Computed values

When SrRu2Ga5 intermetallic (No. 71) is calculated with DFT-r2SCAN (remark: without LO-TO splitting), the highest phonon wavenumber at q = 0 (without LO–TO splitting) is 307 cm⁻¹.

When Sr2PbO4 (I4/mmm) is calculated with TASK, the calculated electronic band gap is 2.3 eV. In experiments on Sr2PbO4 (Pbam), the optical gap is 1.75 eV (roughly, at room temperature, by diffuse reflectance, on a powder).